1. MnFePtCo (P4mm, #99): TPSS electronic DOS in a window of about ±0.2 eV centered on the Fermi energy 0.629 states/eV per atom, mean Fermi speed 3.274 10⁵ m/s, spin polarisation in the vicinity of the Fermi level -51.21 %, largest single-site spin moment (m_max) 3.517 μB
2. ordered In0.5Ga0.5N (P3m1, #156), ε_biax = +0.5% in the (10-10) plane: DFT-PBE c-axis length 5.590 Å, mass per unit volume 6.306 g/cm^3, average nearest-neighbour interatomic distance 2.021 Å, minimum first-shell distance around Ga 1.951 Å, maximum distance from Ga to its first-shell neighbors 2.057 Å, strain perpendicular to the (10-10) plane -0.369 %
3. GaS, 2D slab: DFT (LDA) VBM depth below vacuum 6.31 eV
4. R8 Ge: DFT-PBEsol electronic DOS in a window of about ±0.2 eV centered on the Fermi energy 0.130 states/eV per atom, shear modulus (VRH average) 42.80 GPa, aggregate Young's modulus Y (VRH) 105.3 GPa, ΔE (vs. P63/mmc phase) 99.37 meV per atom, Voigt-Reuss-Hill Poisson ratio ν_VRH 0.230, HV (empirical estimate) 6.463 GPa; vs observed: Ge (Fd-3m): shear modulus 55.7 GPa (isotropic average), Young's modulus 130 GPa; Ge (diamond cubic, Fd-3m): Poisson's ratio 0.278 (125 to 375 K); Ge (diamond, Fd-3m): Knoop hardness 800 kgf/mm² (298 K)
5. MgSnAs2 (I-42d, #122), same cell size and shape as MgGeAs2: DFT (r2SCAN) K0 85 GPa
6. TiCl3, 2D slab: revPBE WF 5.05 eV
7. TiIrSi (Pnma, #62), under uniaxial strain of +1.2% in the [010] direction: DFT-PBE electronic DOS in a window of about ±0.4 eV centered on the Fermi energy 0.641 states/eV per atom
8. Ti3WSi4 (Pm, #6): PET-OMAD-S (machine-learned potential) cell volume per atom 14.2 Å^3/atom
9. CaCo2HfO6 (R32, #155): MACE-MPA-0 (machine-learned potential) (remark: without LO-TO splitting) highest Γ-point phonon frequency 537 cm-1
10. HfZrTa2S8 (P2/m, #10), under uniaxial strain of -3% in the [010] direction: PBE+D3(BJ) maximum distance from S to its first-shell neighbors 2.553 Å, mean transverse normal strain 0.447 %
11. Ge8SSe4Te3 (Pm, #6): rev-vdW-DF2 lattice parameter a 8.644 Å, unit-cell edge length b 4.031 Å, c-axis length 11.50 Å, mass per unit volume 5.438 g/cm^3, average nearest-neighbour interatomic distance 2.616 Å, lattice angle β of the conventional cell 90.12 deg
12. HfZrNi2Sn2 (R3m), -2% uniaxial strain along [0001]: GW (G₀W₀@PBE) theoretical bandgap 0.73 eV
13. In2GaAl3N6 (P31c, #159): PET-MAD-S 1.6+D3(BJ) (machine-learned potential) shear modulus (VRH average) 94.91 GPa, aggregate Young's modulus Y (VRH) 243.6 GPa, highest zone-center phonon frequency of the computed cell 823.8 cm-1, total energy minus that of the P31m configuration in which 67% of pairs are unlike 10.17 meV per atom, Voigt-Reuss-Hill Poisson ratio ν_VRH 0.283, HV (empirical estimate) 14.33 GPa
14. Hf5Co4Ni (P4/mmm), +1% biaxial strain in the (001) plane: DFT (LDA) magnetization M 0.00 μB per atom
15. FeVO4 (Cmmm, #65): DFT-PBEsol lattice parameter a 6.277 Å, unit-cell edge length b 6.313 Å, c-axis length 2.764 Å, mass per unit volume 5.179 g/cm^3, average nearest-neighbour interatomic distance 1.870 Å; vs observed: FeVO4 (P-1): density 3650 kg/m³, or 3.65 g/cm³
16. NbMoCN (P3m1, #156), ε_biax = -2.4% in the (0001) plane: DFT (r2SCAN) electronic DOS in a window of about ±0.2 eV centered on the Fermi energy 0.235 states/eV per atom
17. Ta2WMo2 (C2/m), +1.5% biaxial strain in the (001) plane: EAM (force field) energy relative to the unstrained structure 9.448 meV per atom, avg. in-plane stress (+ = tension) 6.035 GPa
18. ordered Hf0.5Ti0.5O2 (P-421m, #113), under uniaxial strain of +1% in the [100] direction: PET-OMAD-S (machine-learned potential) energy relative to the unstrained structure 0.304 meV per atom, stress along the uniaxial loading direction (positive for tension) 1.171 GPa
19. Ba2BiNbO6 (I4/m, #87): DFT (r2SCAN) enthalpy of formation -2.75 eV per atom
20. KScZr2O6 (P4/mmm, #123): MACE-MPA-0 (machine-learned potential) (remark: without LO-TO splitting) highest Γ-point phonon frequency 827 cm-1
21. K2ReI6 (Fm-3m, #225): DFT-PBE (remark: not the ground state; doubtful) largest single-site spin moment (m_max) 2.316 μB
22. Li2CaSiO4 (P3121, #152), under uniaxial strain of -1.2% in the [0001] direction: rigid-ion Morse (force field) cell volume per atom 11.1 Å^3/atom; vs observed: unstrained Li2CaSiO4 (I-42m): volume 10.33 Å³/atom (diffraction)
23. gamma-In2Se3 (P61, #169): DFT-PBEsol cell volume per atom 28.7 Å^3/atom; vs observed: volume 28.22 Å³/atom (diffraction)
24. LiPd2As (Fm-3m): DFT (r2SCAN) (remark: without LO-TO splitting) highest Γ-point phonon frequency 350 cm-1
25. B2NP (P3m1, #156): DFT-PBEsol lattice parameter a 2.876 Å, c-axis length 4.853 Å, mass per unit volume 3.182 g/cm^3, average nearest-neighbour interatomic distance 1.689 Å
26. PbGeTi2O6 (I4mm): MACE-MPA-0 (machine-learned potential) enthalpy of formation -2.43 eV per atom
27. rock salt ZnTe: DFT (LDA) cell volume per atom 22.3 Å^3/atom; vs observed: ZnTe (F-43m): volume 28.22 Å³/atom (diffraction)
28. InB6P7 (Fmm2, #42): PBE+D3(BJ) enthalpy of formation 0.17 eV per atom
29. CO2 (Ima2, #46): revPBE+D3(BJ) cell volume per atom 9.4 Å^3/atom; vs observed: CO2 (Pa-3): volume 14.82 Å³/atom (150 K, diffraction)
30. ordered Hf0.5Zr0.5O2 (Pmmn, #59), ε_biax = +2% in the (001) plane: GLLB-SC (remark: doubtful) directionally averaged hole effective mass (harmonic mean) 1.705 m_e
31. MgCd3Zn4O8 (P3m1, #156), under uniaxial strain of +1% in the [0001] direction: MACE-MPA-0 (machine-learned potential) cell volume per atom 14.0 Å^3/atom
32. ordered Co2Si0.75Ge0.25 (Pm, #6): DFT-PBE minimum first-shell distance around Ge 2.339 Å, maximum distance from Ge to its first-shell neighbors 2.605 Å